Crystal; Symmetry; Functional; Result; expt.
Sr2Zn2In; C2/c; r²SCAN; incompressibility 36 GPa; -
CuI; P4/nmm; r2SCAN+rVV10 shifted to the HSE06 gap; "refractive index in the long-wavelength limit 2.32; ion-clamped dielectric constant 5.40; RI at 589 nm 2.43; birefringence in the long-wavelength limit 0.028; birefringence (λ = 589 nm) 0.031; V-number 16"; "CuI (F-43m): refractive index 2.346 (at 589.3 nm); CuI (zincblende, F-43m): electronic permittivity 5.5"
Li4Be3(PO4)3Br; P-43n; r²SCAN; "number of electrons in occupied 3p states per P atom 1.1; mean energy of the filled phosphorus 3p states measured from the valence band edge -5.31 eV; number of electrons in occupied 2p states per O atom 5.1; mean energy of the filled oxygen 2p states measured from the valence band edge -2.90 eV; number of electrons in occupied 4p states per Br atom 5.7; mean energy of the filled bromine 4p states measured from the valence band edge -0.08 eV"; -
CoAmO3; C2/m, no. 12; r2SCAN+U shifted to the HSE06 gap; "refractive index in the long-wavelength limit 2.52; ion-clamped dielectric constant 6.36; RI at 589 nm 2.79; birefringence in the long-wavelength limit 0.255; birefringence (λ = 589 nm) 0.408; photon energy hν at the 1 per micron onset of direct absorption 2.58 eV"; -
manganese(II) sulfite; R-3, no. 148; r2SCAN+U; effective mass of electrons 12.00 m_0; -
RbFePuSe3; P2_1/m, no. 11; r2SCAN+rVV10; "average QTAIM atomic volume of Rb 28.0 Å3; average QTAIM atomic volume of Fe 13.7 Å3; average QTAIM atomic volume of Pu 21.2 Å3; average QTAIM atomic volume of Se 36.6 Å3"; -
BaCmSi4N7; P6_3mc, no. 186; r²SCAN; "electron effective mass m_n* (density of states) 0.49 m_0; conduction band effective density of states N_c at 300 K 8.6e+18 per cm³; energy offset of the next same-spin conduction band 0.30 eV; m_h* 2.0 m_0; m_dh* 6.9 m_0; 300 K effective density of valence-band states N_V 4.6e+20 per cm³"; -
Zr4MnBi; Pnma, no. 62; r²SCAN; net spin moment 0.00 μ_B/atom; -
AlB12C2; Cm; r²SCAN; net spin moment 0.00 μ_B/atom; -
CaSnSb; P4/nmm, no. 129; r2SCAN+rVV10; "real dielectric function ε_1(633 nm) 5.3; imaginary part of the dielectric constant at a wavelength of 633 nm 10"; -
C8H6N6O5; P-1; r2SCAN+rVV10; "B/G 2.91; longitudinal acoustic velocity 3.39 km s⁻¹; transverse wave speed c_T 1.65 km s⁻¹; mean sound velocity v_m 1.85 km s⁻¹; Debye temperature 256 K; amorphous limit of the lattice thermal conductivity 0.80 W/m·K"; -
parascandolaite (potassium magnesium trifluoride); -; r2SCAN shifted to the HSE06 gap; "refractive index in the long-wavelength limit 1.41; ion-clamped dielectric constant 1.99; RI at 589 nm 1.42; V-number 130; photon energy hν at the 1 per micron onset of direct absorption 9.91 eV; computed energy difference ΔE (absorption onset minus band gap) 0.30 eV"; refractive index 1.404 (powder, at 589 nm, grain immersion), electronic permittivity 1.85 (single crystal, infrared reflectivity at room temperature)